Cu3TaS3Te [No. 160], +2.25% shear strain between [0001] and [1-100]; PET-MAD-S 1.6 (machine-learned potential) (remark: without LO-TO splitting); highest optical phonon frequency at Γ 417 cm-1
LaCuS2 [Pmma]; PBEsol (remark: without LO-TO splitting); highest optical phonon frequency at Γ 398 cm-1
NbRu2Cu [No. 123]; HISS (remark: without LO-TO splitting); highest optical phonon frequency at Γ 258 cm-1
BeMn4Se2Te3 [Cm], on the lattice of BeCd4Se2Te3; HSE06 (remark: without LO-TO splitting); highest optical phonon frequency at Γ 430 cm-1
Ag4Cu [No. 71]; PBEsol (remark: without LO-TO splitting); highest optical phonon frequency at Γ 178 cm-1
PbGeAs2 [No. 122]; PBEsol (remark: doubtful: differences from other cells or methods may come from unequal k-meshes, smearings or other settings; without LO-TO splitting); highest optical phonon frequency at Γ 265 cm-1
TiSi5C6 [P3m1]; HSE06 (remark: without LO-TO splitting); highest optical phonon frequency at Γ 934 cm-1
chalcopyrite copper gallium sulfide, -2% uniaxial strain along [110]; PBEsol (remark: without LO-TO splitting); highest optical phonon frequency at Γ 362 cm-1 [experimental value: unstrained CuGaS2 (chalcopyrite, I-42d): highest zone-centre phonon 372 cm⁻¹ (Raman spectroscopy)]